- K2SmF5 in Pnma: HSE06 (remark: 4f levels left out) computed energy band gap 9.1 eV
- Y3Ni2Ga9 in Immm, (001) surface, no spin: r²SCAN WF 3.6 eV
- CdI2-type RhTe2: vdW-DF-cx average volume per atom 24 A^3/atom; vs experiment: RhTe2 (Pa-3): volume = 22.27 Å³/atom (diffraction)
- γ-Ca2GeO4: derived from a search for surface states (r²SCAN) surface-to-bulk band gap ratio (semilocal DFT) 88 %
- InTe3 in P21/m, no. 11: r²SCAN magnetization M 0.0 μB per atom
- CaNb2O6 in Fm-3m: HSE06 computed smallest direct band-gap energy Eg,dir 2.88 eV, computed energy gap including spin-orbit interaction 2.84 eV
- SrTm2O4 in Pnma, no. 62: a search for surface states (r²SCAN) (remark: 4f levels left out) semilocal-DFT surface bandgap 3.47 eV
- YAlSe3 in Cmc21: rev-vdW-DF2 D_calc 4.26 g/cm³, signed distance to the hull of all other phases (positive above) 39 meV per atom
- GdPd3 in Pm-3m, no. 221, (110)-oriented surface: r²SCAN WF 4.0 eV
- Cs2RbYBr6 in Fm-3m, no. 225, (110)-oriented surface: r²SCAN surface formation energy 0.1 J m-2
- Ba3In2O6 in Pmc21, no. 26: r²SCAN (on a learned potential's structures, which DFT didn't relax again where its forces were small, with any size correction from that potential's own relaxations) (remark: here with no correction for the supercell's size) diffusion barrier of interstitial copper along the most favourable path 1.501 eV
- columbite-type MgNb2O6, (110)-oriented surface: r²SCAN surface formation energy 1.1 J m-2